Task: estimate the PBEsol+D3(BJ) result for MgCdZn2Te4 (space group P3m1).
Answer: theoretical electronic band gap 1.00 eV

Task: estimate the HSE result for Zr2InN (space group P63/mmc) (+1% uniaxial strain along [0001], other dimensions held).
Answer: theoretical electronic band gap 0.00 eV

In the lab, unstrained GeSe (Pnma) shows a band gap of 1.08 eV (powder, optical reflectance).
Q: What does HISS give for hexagonal GeSe (space group P63/mmc, No. 194) (+2.4% biaxial strain in the (10-10) plane)?
A: The theoretical electronic band gap is 0.00 eV.

Q: What does HSE give for orthorhombic ZnMg4SeTe4 (space group Imm2, No. 44)?
A: The theoretical electronic band gap is 2.69 eV.

Task: estimate the GGA-PBEsol result for tetragonal tungsten bronze K2LaNb5O15 (space group P4/mbm, No. 127) (-2.4% biaxial strain in the (001) plane).
Answer: theoretical electronic band gap 1.96 eV

Task: estimate the HSE result for W2MnPtNi2 (space group P4mm) (+0.8% biaxial strain in the (100) plane).
Answer: theoretical electronic band gap 0.00 eV

Q: What does HSE give for monoclinic BaTiS4 (space group C2/c, No. 15) (+2% biaxial strain in the (100) plane)?
A: The theoretical electronic band gap is 2.22 eV.

Q: What does BLYP give for NbPd (space group P2/m)?
A: The theoretical electronic band gap is 0.00 eV.

Q: What does HSE give for NaGaAs (space group C2/m)?
A: The theoretical electronic band gap is 0.32 eV.

Q: What does revTPSS give for trigonal Ni5Cu4Sn2Sb (space group P3m1, No. 156)?
A: The theoretical electronic band gap is 0.00 eV.

Task: estimate the HSE result for rhombohedral Cd4SnSe2Te3 (space group R3m, No. 160) (on the lattice of Pb4SnSe2Te3).
Answer: theoretical electronic band gap 0.36 eV

Task: estimate the revTPSS result for orthorhombic Y3TaSe7 (space group Cmcm, No. 63).
Answer: theoretical electronic band gap 0.52 eV